Simulation summary

PBEsol predicts that stannite-type Cu₂HgSnSe₄ (under uniaxial strain of +1% in the [110] direction) has a lowest Γ-point phonon frequency excluding acoustic modes (imaginary reported as negative) of 35.76 cm^-1.

PBEsol predicts that MgCdO₂ in R3̄m ((0001) plane strained biaxially by +0.8%) has a lowest Γ-point phonon frequency excluding acoustic modes (imaginary reported as negative) of 153.9 cm^-1, a directionally averaged lattice thermal conductivity κ_L at 300 K of 6.909 W/mK, a phonon thermal conductivity perpendicular to the c-axis at 300 K of 7.197 W/mK, a c-axis component of the lattice thermal conductivity tensor at 300 K of 6.332 W/mK and an average lattice thermal conductivity of the isotopically pure crystal at 300 K of 7.061 W/mK.

PBEsol predicts that TaCrC in P3m1 ((112̄0)-plane biaxial strain: +1.5%, cell clamped out of plane) has a lowest Γ-point phonon frequency excluding acoustic modes (imaginary reported as negative) of 192.4 cm^-1.

PBEsol gives RuCuAl₄ in R3̄m a lowest Γ-point phonon frequency excluding acoustic modes (imaginary reported as negative) of 93.84 cm^-1, an e-ph resistivity at 300 K (I ∥ ab) of 12.24 μΩ-cm, a c-axis electron-phonon resistivity at 300 K of 32.85 μΩ-cm, an electron-phonon coupling constant λ of 0.427 and a mean free path of electrons at 300 K of 8.500 nm.

r²SCAN predicts that SnPtSe₄ in Imma has a lowest Γ-point phonon frequency excluding acoustic modes (imaginary reported as negative) of 59.95 cm^-1, a directionally averaged lattice thermal conductivity κ_L at 300 K of 8.473 W/mK and an average lattice thermal conductivity of the isotopically pure crystal at 300 K of 8.708 W/mK.

PBEsol gives Pt₂Ni₄AlGe₅ in I4/mmm a lowest Γ-point phonon frequency excluding acoustic modes (imaginary reported as negative) of -32.14 cm^-1.

PBEsol gives YPd2Sn in Fm-3m a lowest Γ-point phonon frequency excluding acoustic modes (imaginary reported as negative) of 66.10 cm^-1.

PBEsol gives CoAs2 in P21/c a lowest Γ-point phonon frequency excluding acoustic modes (imaginary reported as negative) of 101.5 cm^-1, a directionally averaged lattice thermal conductivity κ_L at 300 K of 27.85 W/mK and an average lattice thermal conductivity of the isotopically pure crystal at 300 K of 27.85 W/mK. In experiments on it, the thermal conductivity is 11.7 W/(m K) (polycrystal, 300 K, total thermal conductivity).